First-principles data

r²SCAN run on K2Cu3(SeO3)4 (P-1, triclinic) finished: linear pressure coefficient of Eg = -23.0 meV/GPa, calculated volume deformation potential of the band gap aV = 0.53 eV, calculated volume deformation potential of the minimum direct band gap = 0.45 eV, d(log moment)/d(log volume) = 0.04, bulk modulus = 23.0 GPa
r²SCAN run on CaCu4Ge (F-43m, cubic) finished: linear pressure coefficient of Eg = 4.0 meV/GPa, calculated volume deformation potential of the band gap aV = -0.41 eV, calculated volume deformation potential of the minimum direct band gap = -2.97 eV, bulk modulus = 102 GPa
r²SCAN+rVV10 run on C5H13N3O5 (P21) finished: linear pressure coefficient of Eg = 68.9 meV/GPa, calculated volume deformation potential of the band gap aV = -1.41 eV, calculated volume deformation potential of the minimum direct band gap = -1.36 eV, bulk modulus = 20.4 GPa
r²SCAN run on MgRh2IrO6 (R3, rhombohedral) finished: linear pressure coefficient of Eg = 1.5 meV/GPa, calculated volume deformation potential of the band gap aV = -0.32 eV, calculated volume deformation potential of the minimum direct band gap = -0.40 eV, d(log moment)/d(log volume) = 0.53, bulk modulus = 217 GPa
r²SCAN+U run on Ba2VO(PO4)2 (C2/c, monoclinic) finished: linear pressure coefficient of Eg = 12.5 meV/GPa, calculated volume deformation potential of the band gap aV = -0.70 eV, calculated volume deformation potential of the minimum direct band gap = -0.79 eV, d(log moment)/d(log volume) = 0.09, bulk modulus = 56.0 GPa
r²SCAN+U run on RbVOF3 (Pbam, orthorhombic) finished: linear pressure coefficient of Eg = 2.4 meV/GPa, calculated volume deformation potential of the band gap aV = -0.08 eV, calculated volume deformation potential of the minimum direct band gap = -0.06 eV, d(log moment)/d(log volume) = 0.08, bulk modulus = 31.6 GPa
r²SCAN+U run on K3CoF6 (C2/m) finished: linear pressure coefficient of Eg = 3.1 meV/GPa, calculated volume deformation potential of the band gap aV = -0.13 eV, calculated volume deformation potential of the minimum direct band gap = -0.10 eV, d(log moment)/d(log volume) = 0.01, bulk modulus = 40.9 GPa
r²SCAN run on Sr2HfGeO6 (P4/mmm, tetragonal) finished: linear pressure coefficient of Eg = 59.6 meV/GPa, calculated volume deformation potential of the band gap aV = -10.6 eV, calculated volume deformation potential of the minimum direct band gap = -8.89 eV, bulk modulus = 178 GPa
r²SCAN+rVV10 run on magnesium tungstate (MgWO4) (C2/c, monoclinic) finished: linear pressure coefficient of Eg = -66.7 meV/GPa, calculated volume deformation potential of the band gap aV = 2.80 eV, calculated volume deformation potential of the minimum direct band gap = 2.80 eV, bulk modulus = 42.0 GPa [measured: MgWO4 (wolframite, P2/c): pressure slope of the gap = 13 meV/GPa (single crystal, direct gap, approximate slope, up to 10 GPa, optical absorption), bulk modulus = 160 GPa (powder, high-pressure x-ray diffraction)]
r²SCAN run on Ag5PdF8 (I-4, tetragonal) finished: linear pressure coefficient of Eg = 3.1 meV/GPa, calculated volume deformation potential of the band gap aV = -0.20 eV, calculated volume deformation potential of the minimum direct band gap = -0.34 eV, d(log moment)/d(log volume) = 0.03, bulk modulus = 64.0 GPa
r²SCAN run on LiSi2B (P42/nmc, tetragonal) finished: linear pressure coefficient of Eg = -3.5 meV/GPa, calculated volume deformation potential of the band gap aV = 0.38 eV, calculated volume deformation potential of the minimum direct band gap = -0.69 eV, bulk modulus = 109 GPa
r²SCAN run on calcium copper oxychloride (Ca2CuO2Cl2) (I4/mmm, tetragonal) finished: linear pressure coefficient of Eg = 0.8 meV/GPa, calculated volume deformation potential of the band gap aV = -0.03 eV, calculated volume deformation potential of the minimum direct band gap = 0.34 eV, d(log moment)/d(log volume) = 0.07, bulk modulus = 38.5 GPa